cubic perovskite BaTiO3: theory against experiment

### C11
| source | value | notes |
|---|---|---|
| PW91 | 286 GPa | calculated |
| LDA | 347.4 GPa | calculated |
| vdW-DF2 | 256 GPa | calculated |
| HSE06 | 321 GPa | calculated |
| PBEsol | 318.2 GPa | calculated |
| AM05 | 308 GPa | calculated |
| vdW-DF-cx | 318 GPa | calculated |
| optB88-vdW | 295.3 GPa | calculated |
| PBE0 | 322 GPa | calculated |
| optB86b-vdW | 308 GPa | calculated |
| MACE-MPA-0 (machine-learned potential) | 285.3 GPa | calculated |
| PET-MAD-S 1.6 (machine-learned potential) | 302.1 GPa | calculated |
| PBE | 281.8 GPa | calculated |
| r²SCAN | 315.4 GPa | calculated |
| expt. | 214 GPa | cubic |

### Young's modulus
| source | value | notes |
|---|---|---|
| LDA | 309 GPa | calculated |
| rigid-ion Morse (force field) | 223.2 GPa | calculated |
| PBEsol | 287.2 GPa | calculated |
| vdW-DF3-opt2 | 284 GPa | calculated |
| HSE06 | 300 GPa | calculated |
| vdW-DF-cx | 289 GPa | calculated |
| revPBE | 248 GPa | calculated |
| r2SCAN0 | 319 GPa | calculated |
| vdW-DF2 | 244 GPa | calculated |
| PBE | 262.2 GPa | calculated |
| PBE+D3 | 277 GPa | calculated |
| PBE0 | 301 GPa | calculated |
| PET-MAD-S 1.6 (machine-learned potential) | 279.6 GPa | calculated |
| r²SCAN | 293 GPa | calculated |
| expt. | 120 GPa | cubic, ceramic, above Tc |

### Bulk modulus
| source | value | notes |
|---|---|---|
| PBE0 | 187 GPa | calculated |
| PET-MAD-S 1.6 (machine-learned potential) | 169.2 GPa | calculated |
| HSEsol | 199 GPa | calculated |
| optB86b-vdW | 174 GPa | calculated |
| r2SCAN+D4 | 183 GPa | calculated |
| rigid-ion Morse (force field) | 162.8 GPa | calculated |
| LDA | 194.7 GPa | calculated |
| PET-MAD-S 1.6+D3(BJ) (machine-learned potential) | 172.3 GPa | calculated |
| vdW-DF-cx | 178 GPa | calculated |
| PET-OMAD-S (machine-learned potential) | 170.7 GPa | calculated |
| RPBE | 149 GPa | calculated |
| PBE | 162.9 GPa | calculated |
| r²SCAN | 180.9 GPa | calculated |
| HSE06 | 186 GPa | calculated |
| expt. | 200 GPa | cubic perovskite |

### Volume
| source | value | notes |
|---|---|---|
| LDA | 12.29 Å³/atom | calculated |
| PBE | 13.08 Å³/atom | calculated |
| PET-OMat-S+D3(BJ) (machine-learned potential) | 12.86 Å³/atom | calculated |
| revPBE | 13.24 Å³/atom | calculated |
| SevenNet-0+D3(BJ) (machine-learned potential) | 12.88 Å³/atom | calculated |
| HSE06 | 12.58 Å³/atom | calculated |
| MACE-MPA-0 (machine-learned potential) | 13.1 Å³/atom | calculated |
| r2SCAN+D4 | 12.67 Å³/atom | calculated |
| PET-MAD (a learned potential that was trained on r2SCAN), at its own relaxed structure and not DFT's | 12.74 Å³/atom | calculated |
| MS2 | 12.74 Å³/atom | calculated |
| PBE0 | 12.58 Å³/atom | calculated |
| vdW-DF-cx | 12.66 Å³/atom | calculated |
| PBEsol | 12.59 Å³/atom | calculated |
| PBE+SOC | 13.01 Å³/atom | calculated |
| expt. | 12.86 Å³/atom | diffraction |

### Lattice constant a
| source | value | notes |
|---|---|---|
| RPBE | 4.055 Å | calculated |
| MS2 | 3.988 Å | calculated |
| BEEF-vdW | 4.034 Å | calculated |
| LDA | 3.946 Å | calculated |
| PBE0 | 3.977 Å | calculated |
| BLYP | 4.064 Å | calculated |
| r²SCAN | 3.994 Å | calculated |
| PBE | 4.027 Å | calculated |
| vdW-DF-cx | 3.978 Å | calculated |
| HSE06+D3 | 3.942 Å | calculated |
| r2SCAN+D3 | 3.982 Å | calculated |
| r2SCAN0 | 3.967 Å | calculated |
| HSE06 | 3.977 Å | calculated |
| PBEsol | 3.978 Å | calculated |
| expt. | 4.009 Å | cubic perovskite, above 125 C |
| expt. | 4.018 Å | cubic perovskite, above 120 C |

### Band gap
| source | value | notes |
|---|---|---|
| PBEsol | 1.77 eV | calculated |
| PBE0 | 3.89 eV | calculated |
| LDA+SOC | 1.72 eV | calculated |
| HSEsol | 3.14 eV | calculated |
| GW (G0W0 from PBE) | 3.05 eV | calculated |
| GW (G0W0 from r2SCAN) | 3.20 eV | calculated |
| mBJ | 2.71 eV | calculated |
| r2SCAN+D3 | 2.19 eV | calculated |
| OFR2 | 1.92 eV | calculated |
| HSE06 | 3.18 eV | calculated |
| GW (G0W0 from PBEsol) | 3.15 eV | calculated |
| GW (G0W0 from LDA) | 3.12 eV | calculated |
| QSGW | 3.89 eV | calculated |
| PBE | 1.77 eV | calculated |
| expt. | 3.41 eV | thermal gap from high-temperature equilibrium conductivity (above 600 C), conductivity minimum vs PO2 |